Calculated properties

Q: What does GGA-PBE give for a (1 1 1) slab of L12 Ni$_{3}$Fe (Pm$\bar{3}$m, no. 221) (slab thickness = 4.1 Å)?
A: The net spin moment is 1.17 μ_B/atom.

Measurements on GaSe (P63/mmc) find a volume of 24.24 Å³/atom (diffraction).
Q: What does PBE+D3(BJ) give for γ-GaSe (R3m)?
A: The average volume per atom is 24.4 Å³/atom.

Task: estimate the r²SCAN result for a nickel-on-silver substitution (site 2 of 4) in silver aluminum telluride (Pm, no. 6) (1 of 8 replaced) (remark: doubtful: it includes the strain energy of another functional's geometry).
Answer: substitution energy E$_{sub}$ -0.54 eV

Q: What does GGA-PBE give for the (10-10) surface of TiSiC2 (P63mc) (13.8 Å film)?
A: The surface energy γ is 1.70 J/m^2.

Task: estimate the GGA-PBEsol result for a neutral vanadium monovacancy in TiVGe$_{2}$Si$_{2}$ (F222, no. 22) (36-atom supercell).
Answer: electronic density of states near the Fermi level (within about 0.4 eV) 0.407 states/eV per atom

Q: What does CHGNet 0.3.0 (machine-learned potential) give for a (0 1 0) slab of MgZn$_{3}$O$_{4}$ (Amm2, no. 38) (slab thickness = 7.8 Å) (remark: doubtful: the cell's symmetry or starting geometry may have kept it from a lower structure)?
A: The surface energy γ is 2.10 J/m^2.

Task: estimate the GGA-PBE result for a (1 0 0) slab of zirconium cobalt hydride (Cmcm, no. 63) (slab thickness = 3.5 Å).
Answer: net spin moment 0.25 μ_B/atom

Q: What does LDA (VWN) give for F substituting for O in RhO2 (P42/mnm) (25% F) (remark: doubtful: the average over energy may be far from the value at the Fermi level itself, and can even change the other way)?
A: The electronic density of states near the Fermi level (within about 0.4 eV) is 0.584 states/eV per atom.

Task: estimate the r²SCAN result for a scandium-on-titanium substitution in hafnium titanate (Pmn2$_{1}$, no. 31) (1 of 4 replaced).
Answer: total spin magnetic moment of the cell 1 Bohr magnetons and largest on-site spin moment 0.142 Bohr magnetons

Task: estimate the r²SCAN result for the (11-20) surface of MgZnO2 (R-3m) (6.0 Å film).
Answer: surface energy γ 2.02 J/m^2

Task: estimate the PET-MAD-S 1.6 (machine-learned potential) result for the (100) surface of Y2AlSnGe2 (C2/m) (5.2 Å film).
Answer: surface energy γ 1.30 J/m^2

Q: What does PET-OMAD-S+D3(BJ) (machine-learned potential) give for a 2D sheet of Bi$_{4}$Sb$_{2}$Se$_{3}$Te$_{6}$ (Cm, no. 8) (2 ML)?
A: The energy of cleavage is 0.71 J/m^2.

Task: estimate the GGA-PBEsol result for a (0 1 0) slab of ZrVSe$_{4}$ (Pc, no. 7) (slab thickness = 6.3 Å).
Answer: electronic density of states near the Fermi level (within about 0.2 eV) 0.520 states/eV per atom, spin polarisation in the vicinity of the Fermi level 99.56 % and largest on-site spin moment 0.934 Bohr magnetons

Q: What does DFT-LDA give for Hf2TiSnS8 (Pm) (remark: doubtful: the gap is so narrow that the bands may be crossed or inverted)?
A: The theoretical E$_{g}$ (direct) is 0.515 eV.

Q: What does GGA-PBEsol give for a neutral Ni-on-Si antisite (next to 2 Ir, 2 Ni and 6 Si) in Ir2NiSi6 (C2/m) (36-atom cell)?
A: The electronic density of states near the Fermi level (within about 0.4 eV) is 0.374 states/eV per atom.

Task: estimate the RPBE result for a phosphorus-on-selenium substitution in a sheet of zirconium diselenide (4.17% P-doped).
Answer: work function 5.65 eV

Task: estimate the HSEsol result for SiGe5N8 (I-4).
Answer: theoretical VBM–CBM gap 3.70 eV

Task: estimate the GGA-PBEsol result for gallium arsenide (I$\bar{4}$m2, no. 119) ((001) biaxial strain, ε$_{∥}$ = +3%).
Answer: lattice parameter along the a axis 4.127 Å

Q: What does WC give for a (0 0 1) slab of rocksalt yttrium antimonide (Fm$\bar{3}$m, no. 225) (slab thickness = 15.3 Å) (remark: doubtful: it includes the strain energy of another functional's geometry)?
A: The surface energy γ is 0.64 J/m^2.

Q: What does BLYP give for a cadmium-on-indium substitution in InAlO$_{3}$ (R3c, no. 161) (1 of 8 replaced) (remark: doubtful: a missing or small moment may come from starting with too little spin, or none)?
A: The total spin magnetic moment of the cell is 0.000 Bohr magnetons and the largest on-site spin moment is 0.000 Bohr magnetons.

Task: estimate the PW91 result for a (11$\bar{2}$0) slab of SnGe$_{4}$Si (P3m1, no. 156) (H-terminated 8.2 Å slab) (remark: doubtful: it includes the strain energy of another functional's geometry).
Answer: surface energy γ relative to the bulk crystal and gas-phase H$_{2}$ 0.256 J/m^2

Experiment gives undoped Ga2PAs (alloy, F-43m) a band gap of 2.0 eV (300 K).
Q: What does HSE06@PBE give for a neutral As-on-P antisite in CuPt-ordered Ga2PAs (R3m) (28-atom cell)?
A: The theoretical largest energy gap near the Fermi level is 1.459 eV and the theoretical E$_{gap}$ (HOMO-LUMO) is 1.459 eV.

Q: What does r²SCAN give for a (11$\bar{2}$0) slab of O3-type sodium cobalt oxide (slab thickness = 10.1 Å)?
A: The VBM depth below vacuum is 3.63 eV.

As measured, Ge (Fd-3m) has a vacancy formation energy of 2.01 eV.
Q: What does MACE-MPA-0 (machine-learned potential) give for a neutral single vacancy in germanium (I4$_{1}$/amd, no. 141) ((001) biaxial strain ε = +0.5%, 32-atom cell, relative to the pure elements)?
A: The defect formation energy is 1.77 eV.